Computed values

With DFT (PBE), we obtain for β-Zn₂P₂O₇ a calculated energy gap of 3.61 eV. With HSE06@PBE, we obtain for Zn₂HfSnO₆ [R3] (biaxial ε∥ = +1.6%, (10-10) plane) a calculated energy gap of 4.15 eV. With HSE03, we obtain for NaLiTa₂Se₆ [Cmmm] a calculated energy gap of 0.00 eV. Calculations on SnHg₂S₃ [Immm] with DFT (PBE) yield a calculated energy gap of 0.00 eV. Calculations on Sr₂ZrSnO₆ [P4/mmm] with hybrid DFT (HSE06) yield a calculated energy gap of 5.70 eV. In the lab, LiCl (Fm-3m) shows a band gap of 9.5 eV (approximate, exciton absorption not clearly separated, optical absorption). With GW (G₀W₀@PBE), we obtain for B2 LiCl a calculated energy gap of 6.62 eV. As measured, SiC (phase not stated) has a band gap of 3.26 eV. With DFT (PBE), we obtain for 39R-SiC [R3m] a calculated energy gap of 2.09 eV. Experiment gives Mo0.25W0.75S2 (alloy, P63/mmc) a band gap of 2.27 eV (1 layer, 300 K, scanning tunnelling spectroscopy). Calculations on W₃MoS₈ [Pmm2] (biaxial ε∥ = -2.4%, (010) plane) with GW (G₀W₀@PBE) yield a calculated energy gap of 1.30 eV. With HSE06@PBE, we obtain for W2MoO9 [Cmmm] (-4.5% biaxial strain in the (010) plane) a calculated energy gap of 1.92 eV. With PW91, we obtain for ZrW₅N₆ [P-31m] a calculated energy gap of 0.00 eV. Calculations on GaAlN₂ [Cm] (uniaxially strained by +1% along [010]) with HSE06@PBE yield a calculated energy gap of 4.27 eV. With DFT (PBE), we obtain for SrAg₄PSb [R3m] (biaxial ε∥ = -3%, (0001) plane) a calculated energy gap of 0.00 eV. Calculations on SrIrCd₄ [Pmma] with DFT (r2SCAN) yield a calculated energy gap of 0.00 eV. With DFT (LDA), we obtain for Cu₂Al₃ [P-3m1] (biaxial ε∥ = -0.8%, (0001) plane) a calculated energy gap of 0.00 eV. Calculations on Al₃GaSb₂As₂ [Fmm2] (biaxial ε∥ = +1.6%, (001) plane) with PW91 yield a calculated energy gap of 0.44 eV. With hybrid DFT (HSE06), we obtain for NaAlNBr [R3m] a calculated energy gap of 0.34 eV. With DFT (PBE), we obtain for PbGe2SnTe5 [P3m1] (P3m1 order with 40% unlike pairs) a calculated energy gap of 0.00 eV. With GW (G₀W₀@PBE), we obtain for CO₂ [C2/c] a calculated energy gap of 9.90 eV. With GW (G₀W₀@PBE), we obtain for ZrPCl [P3m1] a calculated energy gap of 2.31 eV. Calculations on Na₂Au₂TeSe [Amm2] with DFT (PBE) yield a calculated energy gap of 0.00 eV. With GW (G₀W₀@LDA), we obtain for K₃Cl₂I [P-6m2] (P = 4 GPa) a calculated energy gap of 5.57 eV. With HSEsol, we obtain for TaAs [F-43m] a calculated energy gap of 0.00 eV. Calculations on Ge₂Sc₂Te₅ [Cm] with DFT (PBE) yield a calculated energy gap of 0.71 eV. Calculations on Pb₅Ge₃O₈ [Cm] (biaxial ε∥ = -2%, (010) plane) with HSE06@PBE yield a calculated energy gap of 1.69 eV.